First-principles data

crystal & symmetry & functional & remark & result & experiment \\
\hline
PmTb$_3$N$_4$ & P2/c & r2SCAN meta-GGA & 4f levels left out & calculated min. direct gap 0.26 eV & - \\
Cr$_2$UO$_6$ & P$\bar{3}$1m & HSE06 hybrid DFT & - & calculated min. direct gap 2.82 eV; calculated fundamental gap including spin–orbit effects 2.62 eV & - \\
CuCdNp$_2$O$_8$ & Cmmm & HSE06 hybrid DFT & - & calculated min. direct gap 3.12 eV & - \\
AmVSi$_2$O$_7$ & C2 & HSE06 hybrid DFT & - & calculated min. direct gap 2.96 eV & - \\
CsHF & I4/mmm & HSE06 hybrid DFT & - & calculated min. direct gap 7.36 eV; calculated fundamental gap including spin–orbit effects 7.31 eV & - \\
Sr2ZnAsP & Cmc21 & HSE06 hybrid DFT & - & calculated min. direct gap 1.25 eV; calculated fundamental gap including spin–orbit effects 1.23 eV & - \\
PbSe & P6$_3$mc & HSE06 hybrid DFT & - & calculated min. direct gap 0.75 eV; calculated fundamental gap including spin–orbit effects 0.11 eV; calculated spin-orbit-corrected direct band-gap energy 0.17 eV & PbSe (Fm-3m): band gap 0.27 eV (powder, diffuse reflectance); PbSe (rocksalt, Fm-3m): smallest direct gap 0.29 eV (300 K, direct) \\
Cs2GeTe3O12 & R-3m & HSE06 hybrid DFT & - & calculated min. direct gap 2.65 eV; calculated fundamental gap including spin–orbit effects 2.37 eV; calculated spin-orbit-corrected direct band-gap energy 2.66 eV & - \\
Na$_5$FeO$_4$ & Pbca & HSE06 hybrid DFT & - & calculated min. direct gap 3.46 eV & - \\
TlSr2MnO5 & P4/mmm & r²SCAN+U & - & calculated min. direct gap 1.63 eV; calculated fundamental gap including spin–orbit effects 1.38 eV & - \\
RbCoZrSe$_3$ & P2$_1$/m & HSE06 hybrid DFT & - & calculated min. direct gap 1.13 eV & - \\
Cs$_3$InSe$_3$ & C2/m & HSE06 hybrid DFT & - & calculated min. direct gap 3.00 eV; calculated fundamental gap including spin–orbit effects 2.96 eV & - \\
AgAuS$_2$ & C2/m & HSE06 hybrid DFT & - & calculated min. direct gap 1.29 eV; calculated fundamental gap including spin–orbit effects 0.25 eV; calculated spin-orbit-corrected direct band-gap energy 1.40 eV & - \\
C$_{31}$H$_{34}$Co$_3$O$_6$P$_3$ & P1 & HSE06 hybrid DFT & - & calculated min. direct gap 3.19 eV; calculated fundamental gap including spin–orbit effects 3.18 eV & - \\
Ca$_3$Ga$_2$Ge$_4$O$_{14}$ & C2 & HSE06 hybrid DFT & - & calculated min. direct gap 5.08 eV; calculated fundamental gap including spin–orbit effects 5.08 eV & - \\
La4Se7S & P1 & HSE06 hybrid DFT & - & calculated min. direct gap 1.29 eV; calculated fundamental gap including spin–orbit effects 0.54 eV & - \\
U$_3$O$_8$ & Ama2 & HSE06 hybrid DFT & - & calculated min. direct gap 2.88 eV & - \\
LiScVF$_6$ & P4$_2$nm & HSE06 hybrid DFT & - & calculated min. direct gap 3.71 eV & - \\
β-C$_2$H$_2$O$_4$ & - & HSE06 hybrid DFT & - & calculated min. direct gap 5.21 eV; calculated fundamental gap including spin–orbit effects 4.98 eV & - \\
Na3Pa2NbN6 & C2/m & HSE06 hybrid DFT & - & calculated min. direct gap 2.47 eV; calculated fundamental gap including spin–orbit effects 2.09 eV; calculated spin-orbit-corrected direct band-gap energy 2.38 eV & - \\
K$_3$PaV$_2$S$_6$ & C2/m & HSE06 hybrid DFT & - & calculated min. direct gap 2.45 eV; calculated fundamental gap including spin–orbit effects 2.28 eV & - \\
RbMgFe$_2$Br$_8$ & P1 & HSE06 hybrid DFT & - & calculated min. direct gap 2.24 eV & - \\
C$_{26}$H$_{40}$P$_2$ & P$\bar{1}$ & HSE06 hybrid DFT & - & calculated min. direct gap 4.46 eV; calculated fundamental gap including spin–orbit effects 4.46 eV & - \\
C$_{11}$H$_{18}$N$_2$O$_2$ & P$\bar{1}$ & HSE06 hybrid DFT & - & calculated min. direct gap 5.92 eV; calculated fundamental gap including spin–orbit effects 5.90 eV & - \\
NdP$_5$O$_{14}$ & Pmna & HSE06 hybrid DFT & 4f levels left out & calculated min. direct gap 7.51 eV & - \\
CrAm$_2$SbO$_7$ & Imma & HSE06 hybrid DFT & - & calculated min. direct gap 2.53 eV & - \\
FrCeCl$_5$ & Immm & HSE06 hybrid DFT & - & calculated min. direct gap 2.95 eV; calculated fundamental gap including spin–orbit effects 2.79 eV; calculated spin-orbit-corrected direct band-gap energy 2.79 eV & - \\
AuSc$_2$NpO$_8$ & C2/m & HSE06 hybrid DFT & - & calculated min. direct gap 2.38 eV; calculated fundamental gap including spin–orbit effects 2.19 eV; calculated spin-orbit-corrected direct band-gap energy 2.22 eV & - \\
Sn$_3$Bi$_4$ & P$\bar{4}$3m & HSE06 hybrid DFT & - & calculated min. direct gap 0.40 eV; calculated fundamental gap including spin–orbit effects 0.00 eV & - \\
K2SrF6 & P-1 & HSE06 hybrid DFT & - & calculated min. direct gap 3.37 eV; calculated fundamental gap including spin–orbit effects 3.34 eV & - \\
YInSe$_3$ & R3m & r²SCAN+rVV10 & - & calculated min. direct gap 1.05 eV & - \\
C48H20Cl4 & P-1 & HSE06 hybrid DFT & - & calculated min. direct gap 2.76 eV; calculated fundamental gap including spin–orbit effects 2.67 eV & - \\